As measured, unstrained GaAs (F-43m) has a thermal conductivity of 46 W/(m K) (typical value).
Q: What does r²SCAN give for wurtzite gallium monoarsenide (space group P6$_{3}$mc) (-0.5% (11$\bar{2}$0) biaxial strain)?
A: The κ$_{L}$ perpendicular to c at room temperature is 39.80 W/mK.

Q: What does r²SCAN give for Cu$_{2}$InGaTe$_{4}$ (space group I$\bar{4}$2m) (remark: doubtful)?
A: The κ$_{L}$ perpendicular to c at room temperature is 9.099 W/mK.

Task: estimate the GGA-PBEsol result for zinc titanium nitride (space group I$\bar{4}$2d) (remark: doubtful: two programs disagree under PBEsol).
Answer: κ$_{L}$ perpendicular to c at room temperature 24.93 W/mK

As measured, GeTe (rhombohedral, R3m) has a thermal conductivity of 8 W/(m K) (300 K, total, p-type with high carrier concentration).
Q: What does GGA-PBEsol give for α-germanium(II) telluride (space group R3m) (P = 0.5 GPa) (remark: doubtful)?
A: The κ$_{L}$ perpendicular to c at room temperature is 4.738 W/mK.

Task: estimate the GGA-PBEsol result for Cu$_{2}$InGaSe$_{4}$ (space group I$\bar{4}$2m) (remark: doubtful).
Answer: κ$_{L}$ perpendicular to c at room temperature 7.761 W/mK

Q: What does r²SCAN give for Cd$_{2}$SeS (space group P$\bar{4}$m2) (4:4 superlattice)?
A: The κ$_{L}$ perpendicular to c at room temperature is 6.326 W/mK.

Task: estimate the r²SCAN result for CaPbTe$_{2}$ (space group R$\bar{3}$m) (remark: doubtful).
Answer: κ$_{L}$ perpendicular to c at room temperature 1.444 W/mK

Q: What does GGA-PBEsol give for CuAu-ordered InGaP$_{2}$ (1:1 superlattice)?
A: The κ$_{L}$ perpendicular to c at room temperature is 56.15 W/mK and the c-axis lattice thermal conductivity at room temperature is 49.08 W/mK.

In experiments on unstrained LaAlO3 (R-3c), the thermal conductivity is 9 W/(m K) (295 K) and the thermal conductivity is 11.5 W/(m K) (295 K, dc heated bar).
Q: What does r²SCAN give for rhombohedral lanthanum aluminum oxide (space group R$\bar{3}$c) (+1.6% (10$\bar{1}$0) biaxial strain) (remark: doubtful: a label or description may not fit the structure that was computed)?
A: The κ$_{L}$ perpendicular to c at room temperature is 9.447 W/mK and the c-axis lattice thermal conductivity at room temperature is 9.351 W/mK.

Q: What does rVV10 give for HfSnSe$_{4}$ (space group P$\bar{3}$m1) (1:1 superlattice)?
A: The κ$_{L}$ perpendicular to c at room temperature is 6.862 W/mK.

Task: estimate the r²SCAN result for SrIn2P2 (space group P63/mmc) (remark: doubtful).
Answer: κ$_{L}$ perpendicular to c at room temperature 8.501 W/mK

Q: What does GGA-PBEsol give for cadmium carbodiimide (space group R$\bar{3}$m)?
A: The κ$_{L}$ perpendicular to c at room temperature is 5.512 W/mK.

Task: estimate the r²SCAN result for In5Ga2P3Sb4 (space group R3m) (remark: doubtful; metallic, and in good metals electrons carry most of the heat; the lattice part leaves out scattering by electrons, so may be too high).
Answer: κ$_{L}$ perpendicular to c at room temperature 5.920 W/mK

As measured, unstrained ZnSe (F-43m) has a thermal conductivity of 0.19 W/(cm K), or 19 W/(m K) (298 K).
Task: estimate the r²SCAN result for zinc monoselenide (ε_[111] = +3%, uniaxial) (remark: doubtful: two programs disagree under PBEsol).
Answer: κ$_{L}$ perpendicular to c at room temperature 15.67 W/mK

Task: estimate the r²SCAN result for AgCuGa$_{2}$Se$_{4}$ (space group I$\bar{4}$2m) (remark: doubtful).
Answer: κ$_{L}$ perpendicular to c at room temperature 2.707 W/mK

Q: What does GGA-PBEsol give for Be$_{2}$Cd$_{4}$SeTe$_{5}$ (space group P3m1) (remark: doubtful)?
A: The κ$_{L}$ perpendicular to c at room temperature is 3.733 W/mK, the average ε$_{∞}$ is 8.434 and the polarization-averaged long-wavelength refractive index is 2.904.